First-principles data

Q: What does PBEsol give for anatase TiO2 (I41/amd) (remark: without LO-TO splitting)?
A: The ω_max(Γ) is 622 cm-1.
Experiment gives it a highest zone-centre phonon of 639 cm⁻¹ (anatase, powder, Raman).

Task: estimate the PBE result for SiSn (Fm-3m, cubic) (remark: without LO-TO splitting).
Answer: ω_max(Γ) 183 cm-1

Task: estimate the MACE-MPA-0 (machine-learned potential) result for ZnO (remark: without LO-TO splitting).
Answer: ω_max(Γ) 504 cm-1
As measured, it has a highest zone-centre phonon of 552 cm⁻¹ (the silent B1 mode, at 10 K, by inelastic neutron scattering, on a single crystal).

Task: estimate the PBEsol result for LiAg7O4 (C2/m) (remark: without LO-TO splitting).
Answer: ω_max(Γ) 811 cm-1

Q: What does PBEsol give for KLaO2 (R-3m, rhombohedral) (remark: without LO-TO splitting)?
A: The ω_max(Γ) is 413 cm-1.

Q: What does PET-OMat-S (machine-learned potential) give for Pb3S2Se (I4/mmm, tetragonal) (remark: without LO-TO splitting)?
A: The ω_max(Γ) is 175 cm-1.

Q: What does PET-OMAD-S (machine-learned potential) give for GaAl5N4As2 (P3m1, trigonal) (remark: without LO-TO splitting)?
A: The ω_max(Γ) is 694 cm-1.

Task: estimate the PBEsol result for β-MoGe2 (-1% biaxial strain parallel to (001)) (remark: without LO-TO splitting).
Answer: ω_max(Γ) 265 cm-1

Task: estimate the PBE result for Ga3AsSb2 (Imm2, orthorhombic) (uniaxially strained by -2.4% along [100]) (remark: without LO-TO splitting).
Answer: ω_max(Γ) 240 cm-1

Task: estimate the PBE result for K2SbNbO6 (Fm-3m, cubic) (remark: without LO-TO splitting).
Answer: ω_max(Γ) 815 cm-1

Q: What does CHGNet 0.3.0 (machine-learned potential) give for hexagonal GaP (+2% biaxial strain parallel to (10-10)) (remark: without LO-TO splitting)?
A: The ω_max(Γ) is 222 cm-1.
When unstrained GaP (F-43m) is measured, the highest zone-centre phonon is 364.8 cm⁻¹ (far-infrared ellipsometry).

Q: What does SevenNet-0 (machine-learned potential) give for hcp Al (P6_3/mmc, hexagonal) (remark: without LO-TO splitting)?
A: The ω_max(Γ) is 230 cm-1.